CoZnO<sub>3</sub> in R-3 / LDA / net magnetic moment μ 0.20 Bohr magnetons per atom
ordered Si<sub>0.5</sub>Ge<sub>0.5</sub> in P3m1, +1.6% biaxial strain in the (0001) plane, other dimensions held / PBE / mean nearest-neighbour distance 2.430 Å / d<sub>min</sub>(Ge–first shell) 2.438 Å / d<sub>max</sub> from Ge to its first coordination shell 2.517 Å
MoW<sub>3</sub>S<sub>2</sub>Se<sub>6</sub>, 2D form, +1% biaxial strain in its plane / PBEsol / hole conductivity effective mass (directional harmonic mean) 0.468 m₀ / E<sub>strained</sub> − E<sub>unstrained</sub> 2.745 meV atom⁻¹ / mean in-plane 2D stress (positive = tensile) 1.510 N/m
Cd3Hg2S3Se2 in R3m / PBEsol+D3 / mean atomic volume 25.2 Å^3/atom
ScAu<sub>2</sub> in I4/mmm / revPBE / E<sub>f</sub> -0.79 eV/atom; vs observed: formation enthalpy -250.2 kJ/mol (high-temperature direct synthesis calorimetry)
ZrTiSiN in R3m / PET-OMat-S (machine-learned potential) / frequency of the lowest Γ-point optical mode (negative values denote imaginary frequencies) 145.0 cm^-1
ordered Sc<sub>0.75</sub>In<sub>0.25</sub>N in R-3m, -3% biaxial strain in the (0001) plane / PBEsol / electron effective mass m* 0.38 m₀
ordered SnSe<sub>1.25</sub>S<sub>0.75</sub> in Cm, +2% biaxial strain in the (010) plane, other dimensions held / PBEsol (remark: doubtful: the gap is so narrow that the bands may be inverted) / hole conductivity effective mass (directional harmonic mean) 0.593 m₀
Ga<sub>2</sub>NAs in P3m1 / revTPSS / electronic density of states near the Fermi level (within about 0.4 eV) 0.115 states/eV per atom
GaAlP2 in F-43m / GFN1-xTB (tight binding) / mean atomic volume 21.9 Å^3/atom
LiGaAsCl in I2<sub>1</sub>2<sub>1</sub>2<sub>1</sub> / PET-MAD-S 1.6 (machine-learned potential) / mean atomic volume 22.7 Å^3/atom
HfCoPdSi<sub>2</sub> in Cmme / r2SCAN / mean atomic volume 14.3 Å^3/atom